Compound & Symmetry & System & Method & Remark & Mean atomic volume [A^3/atom] & expt. \\
\hline
C11b Cr$_{2}$Al & - & - & MS2 & - & 12 & - \\
Al1 Cu1 Ga2 Ge2 Sc3 & Amm2 & - & DFT-r2SCAN & - & 17 & - \\
I1 S1 Y1 & Pmmn & - & r²SCAN+rVV10 & - & 34 & - \\
Nb2 V3 Zn1 & Amm2 & - & DFT-HSE06 & - & 15 & - \\
Co1 Ga1 Ir2 & P4/mmm & - & DFT-PBEsol & not the ground state & 13 & - \\
Hf1 O4 Ta2 & I4$_{1}$/amd & - & DFT-HSE06 & - & 11 & - \\
Se4 Sn2 Ta1 Te2 & P3m1 & - & r²SCAN+D3(BJ) & - & 27 & - \\
α-Ti & P63/mmc & - & optB88-vdW & - & 17 & volume = 17.64 Å³/atom (diffraction) \\
Au6 Cd1 Pd1 & I4/mmm & at 6 gigapascals & DFT (LDA) & - & 16 & - \\
Nb1 O6 Sr2 Ti1 & I4/m & +2% strain applied along the [110] axis & DFT-r2SCAN & - & 13 & - \\
L12 Pd$_{3}$Ag & - & - & PBEsol+SOC & - & 15 & - \\
wurtz-kesterite copper zinc silicon sulfide & - & - & r²SCAN+D4 & - & 18 & Cu2ZnSiS4 (Pmn21): volume = 18.26 Å³/atom (296 K, diffraction) \\
B2 Na1 Nb1 O6 & R$\bar{3}$ & - & r²SCAN+D3(BJ)-ATM & - & 11 & - \\
A15 Cr3Pt & Pm-3n & at 3 GPa & r²SCAN+SOC & - & 12 & Cr3Pt (Pm-3n) at ambient pressure: volume = 13.03 Å³/atom (diffraction) \\
sodium metaborate & Cmc2$_{1}$ & -1.5% strain applied along the [010] axis & DFT-r2SCAN & - & 13 & unstrained NaBO2 (R-3c): volume = 11.08 Å³/atom (diffraction) \\
Cu1 In2 & Fm$\bar{3}$m & - & MS2 & - & 20 & - \\
Li1 V1 Zr1 & P4/nmm & at 2.5 gigapascals & SG4 & - & 17 & - \\
C2 F4 Ga1 Lu3 & Cm & - & PET-MAD-S 1.6 (machine-learned potential) & - & 14 & - \\
Ir1 Pt1 & P4/nmm & - & PET-OMAD-S (machine-learned potential) & - & 15 & - \\
Al1 C2 Hf1 & P4/mmm & -1.2% strain applied along the [001] axis & DFT-HSE06 & - & 11 & - \\
Cd4 S5 Te2 Zn3 & R3m & at 3 gigapascals & DFT-HSE06 & - & 24 & - \\
WN & P-62m & - & SevenNet-l3i5 (machine-learned potential) & - & 11 & WN (P-6m2): volume = 10.23 Å³/atom (diffraction) \\
Cd1 Mg1 Se2 & P4/mmm & - & DFT-r2SCAN & - & 22 & - \\
Sn3Ge2 & R3m & - & PET-OMAD-S (machine-learned potential) & - & 30 & - \\